Calculated properties

## LuBi(BO3)2 [R-3]
HSE results
calculated band gap: 5.25 eV

## MoNbCsN<sub>4</sub> [P6<sub>3</sub>]
r²SCAN results
density: 4.21 g/cm³
energy above competing phases: 35 meV/atom
cohesive energy: 5.29 eV/atom

## Sr2O(CN2) [R-3m]
r²SCAN results
electronic permittivity: 3.25
lowest optical vibration at Γ: 75 cm⁻¹
highest vibration at Γ, with the longitudinal shift: 2219 cm⁻¹
mean frequency of the polar vibrations: 210 cm⁻¹

## BiBaNaTe [P2<sub>1</sub>/m]
r²SCAN+rVV10 results
density: 5.90 g/cm³
energy above competing phases: 33 meV/atom
cohesive energy: 3.32 eV/atom
states at Fermi level: 0.08 per eV per atom

## La2H5 [P4/mmm]
r²SCAN results
volume: 12.7 Å³ per atom

## Rh<sub>2</sub>MnSc [Fm-3m]
r²SCAN results
calculated band gap: 0.00 eV

## CaGeTe<sub>2</sub> [P4/mmm]
r²SCAN+rVV10 results
volume: 29.4 Å³ per atom

## Ag<sub>5</sub>NaAs [P4/nmm]
r²SCAN+rVV10 results
highest plasma frequency of any direction: 5.43 eV
difference between the highest and the lowest plasma frequency: 2.99 eV

## Lu2NiPb6 [Fm-3m]
a learned potential, which relaxed it where DFT didn't results
volume, as a learned potential alone relaxes it: 26.33 Å³ per atom
formation energy, as a learned potential alone relaxes it: -0.044 eV per atom
energy above rivals, as a learned potential alone relaxes it: 245 meV per atom

## rhombohedral PbCsF<sub>3</sub>
r²SCAN+rVV10 results
remark: without LO-TO splitting
highest zone-center phonon: 417 cm⁻¹

## PdKH<sub>2</sub> [Cmcm]
r²SCAN+rVV10 results
volume: 16.4 Å³ per atom

## SrNaAsTe<sub>3</sub> [P1]
r²SCAN+rVV10 results
density: 4.67 g/cm³
energy above competing phases: 63 meV/atom
cohesive energy: 3.19 eV/atom

## Ba(OH)F [Imm2]
r²SCAN+rVV10 results
largest coupling of a longitudinal thickness vibration: 0.2 %
largest longitudinal piezoelectric strain coefficient: 2.0 pC/N
largest longitudinal piezoelectric stress coefficient: 0.13 C/m²
largest transverse coefficient e31,f of a clamped film: 0.17 C/m²
largest longitudinal piezoelectric voltage coefficient: 28.3 mV m/N
largest harvesting figure e31,f²/ε: 0.4 GPa

## ScNiP [F-43m]
r²SCAN+rVV10 results
lowest optical vibration: 253 cm⁻¹
highest vibration at Γ, with the longitudinal shift: 331 cm⁻¹

## P4O10 [R3c]
r²SCAN results
volume: 17.3 Å³ per atom
expt.: volume = 14.48 Å³/atom (diffraction)

## Pb<sub>2</sub>GeCl<sub>6</sub> [P2<sub>1</sub>/c]
r²SCAN+rVV10 results
volume: 25.8 Å³ per atom

## macedonite (TiPbO<sub>3</sub>), temperature: 300, carriers: holes, doping: 19
r²SCAN's bands with HSE06's correction to the gap (without spin-orbit coupling) results
calculated band gap of the bands used: 3.21 eV

## Ir<sub>2</sub>ZnSe<sub>4</sub> [Fd-3m]
r²SCAN+rVV10 results
density: 8.90 g/cm³
energy above competing phases: 38 meV/atom
cohesive energy: 4.42 eV/atom

## BiAuNa [P-6m2]
LDA results
formation energy: -0.27 eV per atom

## TlLaCd2Se4 [P-3m1], carriers: electrons
full matrix elements in PBEsol, on HSE06's bands results
electron mobility from full matrix elements: 250 cm²/(V s)

## Hg<sub>2</sub>Sr [P6/mmm]
r²SCAN+rVV10 results
spin polarisation of the current, negative for the minority spin: 0.0 %
root-mean-square Fermi velocity: 6.43 10⁵ m/s
lowest plasma frequency of any direction: 4.41 eV
resistivity times mean free path: 16.9 10⁻¹⁶ Ω m²
resistivity times mean free path, along the best axis: 16.5 10⁻¹⁶ Ω m²
resistivity times mean free path, along the worst axis: 17.1 10⁻¹⁶ Ω m²

## Cd(NO3)Br [Pc]
DD-r²SCANH with spin-orbit coupling results
excess of the least direct gap over the band gap by DD-r2SCANH: 0.03 eV

## Ba<sub>7</sub>Ga<sub>2</sub>P<sub>6</sub>O<sub>24</sub> [R3]
r²SCAN results
volume: 16.0 Å³ per atom

## KSnP [R-3m]
r²SCAN+rVV10 results
formation energy: -0.46 eV per atom